Computed values

Task: estimate the MACE-MPA-0 (machine-learned potential) result for LaZn5 (P6/mmm).
Answer: volume 18.3 Å³/atom
When LaZn5 (P6/mmm) is measured, the volume is 18.36 Å³/atom (296 K, diffraction).

Q: What does MEAM (force field) give for hexagonal FeCo<sub>9</sub> (P-6m2) (under uniaxial strain of +4.5% in the [1-100] direction)?
A: The volume is 11.3 Å³/atom.

Task: estimate the PBE+D3(BJ) result for hexagonal MoPtSe<sub>4</sub> (P-6m2).
Answer: volume 20.1 Å³/atom

Q: What does MS2 give for trigonal Sc<sub>2</sub>InN<sub>3</sub> (P-3m1) (3 GPa)?
A: The volume is 11.7 Å³/atom.

Task: estimate the PET-MAD-S 1.6 (machine-learned potential) result for SnGe7Si4 (P3m1).
Answer: volume 22.9 Å³/atom

Task: estimate the MACE-MPA-0+D3(BJ) (machine-learned potential) result for RbK5I6 (C2/m).
Answer: volume 43.8 Å³/atom

Q: What does Stillinger-Weber (force field) give for cubic ZnS?
A: The volume is 19.7 Å³/atom.
Experimentally, it has a volume of 19.84 Å³/atom (diffraction).

Task: estimate the rev-vdW-DF2 result for monoclinic PbSnSSe (Pm) (-2% equibiaxial strain in (001)).
Answer: volume 26.1 Å³/atom

Task: estimate the PET-OMAD-S+D3(BJ) (machine-learned potential) result for trigonal ordered GaSe<sub>0.5</sub>S<sub>0.5</sub> (P3m1) (P3m1 ordering, 33% unlike pairs).
Answer: volume 21.5 Å³/atom

Q: What does GGA-PBE give for monoclinic HfNiGe<sub>2</sub>Si<sub>2</sub> (C2)?
A: The volume is 15.8 Å³/atom.

Task: estimate the MACE-MPA-0 (machine-learned potential) result for cubic SnPbS<sub>2</sub> (Fd-3m).
Answer: volume 26.2 Å³/atom

Q: What does PET-OMat-S (machine-learned potential) give for orthorhombic Nb<sub>2</sub>WCrN<sub>4</sub> (Amm2) (+1% equibiaxial strain in (001))?
A: The volume is 10.4 Å³/atom.